First-principles data

When the point defect Nb_Sc in wolframite-type scandium orthotantalate (1-in-4 replacement) is calculated with DFT-r2SCAN, the cell spin magnetic moment is 2 Bohr magnetons and the max. atomic spin moment ms is 1.039 Bohr magnetons.
When Nb2CaSrO6(100) surface (space group I-42m, no. 121) (thickness t = 8.4 Å) is calculated with DFT-HSE06, the calculated band gap is 0.00 eV.
We ran PET-OMAD-S (machine-learned potential) on Pt4Sr2Si3(100) surface (space group I-4m2, no. 119) (thickness t = 8.3 Å) and found that its surface energy σ is 1.14 J m⁻².
When Ag substituting for Pd in PdAl2 (space group Fm-3m) (1 in 8) is calculated with DFT-r2SCAN, the cell parameter a is 5.921 Å, the average bond length at the dopant site (8 nearest neighbors) is 2.630 Å and the ΔV_atom/V_atom is 0.936 %.
We ran r²SCAN+D3(BJ) on YK2O6I(110) surface (space group Fm-3m, no. 225) (thickness t = 5.8 Å) and found that its calculated direct gap Eg,dir is 2.832 eV.
When a (001)-oriented film of ScTbGe (around 8 angstroms thick, outermost terbium swapped out for lutetium) is calculated with SCAN+rVV10, the DOS near EF (about ±0.2 eV) is 1.313 states/eV per atom.
We ran DFT-HSE06 on the point defect Sn_Zn (next to 1 Co, 2 Mg and 9 Zn) in Zn11CoMg (space group P-1, no. 2) (1-in-22 replacement) and found that its DOS near EF (about ±0.4 eV) is 0.258 states/eV per atom.
When In2Pd4La (space group I4/mmm, no. 139) is calculated with r²SCAN+SOC, the volume per atom is 19.3 Å3/atom.
When the point defect P_C in Ti4Mg2CN (space group P-3m1, no. 164) (1-in-4 replacement) is calculated with DFT-r2SCAN, the substitution energy is 0.82 eV.
When PtZr3N (space group Cmcm, no. 63) is calculated with DFT-PBEsol, the formation energy per atom is -1.32 eV atom⁻¹.
When Al2GaC(10-10) surface (space group P63/mmc, no. 194) (thickness t = 13.2 Å) is calculated with MACE-MPA-0 (machine-learned potential), the surface energy σ is 1.15 J m⁻².
When the point defect v_Ag^0 in Ag2Pt7La3 (space group C2/m, no. 12) (36-atom simulation cell, with respect to the elemental phases) is calculated with DFT-r2SCAN, the defect formation energy is -0.21 eV.
When the point defect N_i^0 in Ni3Mg2Si Laves phase (24-atom simulation cell, with respect to the elemental phases) is calculated with DFT-HSE06 (remark: doubtful: it includes the strain energy of another functional's geometry), the defect formation energy is 1.43 eV.
When RuCaBa2O6 (space group Fm-3m, no. 225) is calculated with DFT-r2SCAN (remark: not the ground state), the DOS near EF (about ±0.2 eV) is 0.488 states/eV per atom, the spin polarization P close to the Fermi level is 100 % and the max. atomic spin moment ms is 1.202 Bohr magnetons.
We ran vdW-DF-cx on S substituting for O (site 2 of 2) in LuGe2TaO8 (space group I-4) (1 in 16) and found that its calculated widest DOS gap near the Fermi level EF is 2.464 eV and its calculated occupied-unoccupied gap is 2.464 eV.
When Os2RuP12 (space group P-1, no. 2) is calculated with MGGAC, the absorption edge at α = 10 μm⁻¹ is 2.517 eV, the R(589 nm) is 37.38 %, the real part of the complex refractive index at 589 nm is 4.146, the optical constant k at λ = 589 nm is 0.074, the real part of the complex refractive index at 193 nm is 2.577 and the optical constant k at λ = 193 nm is 2.906.
We ran DFT-PBEsol on Fe12AlGa3 (space group Imm2) and found that its volume per atom is 11.6 Å3/atom.
When ZnRh3Nb2 (space group P4/mmm, no. 123) is calculated with r²SCAN+SOC (remark: doubtful: it includes the strain energy of another functional's geometry), the formation energy per atom is -0.48 eV atom⁻¹.
We ran rMS-RPBEl on Nb substituting for Hf (site 2 of 3) in Hf6C5 (space group R-3m) (1 in 18) and found that its DOS near EF (about ±0.4 eV) is 0.369 states/eV per atom.
When a neutral Ru vacancy in RuPt (space group P4/nmm) (36-atom cell) is calculated with r²SCAN+SOC, the DOS near EF (about ±0.4 eV) is 0.975 states/eV per atom.
We ran DFT-r2SCAN on TiTa2V3C3 (space group P3m1) and found that its cell parameter a is 2.992 Å and its lattice parameter c is 14.16 Å.
We ran WC on CoZrGe(100) surface (space group P4/nmm, no. 129) (thickness t = 3.8 Å) and found that its DOS near EF (about ±0.2 eV) is 0.848 states/eV per atom.
When CrVO4-type PVO4 is calculated with vdW-DF2 (remark: not the ground state), the max. atomic spin moment ms is 1.838 Bohr magnetons. Experiment gives it an ordered moment of 0.8 μB (for V, 2 K, neutron powder diffraction).
We ran MS-PBEl on the point defect Pt_Si in linzhiite (iron disilicide) (1-in-16 replacement) and found that its DOS near EF (about ±0.4 eV) is 0.277 states/eV per atom.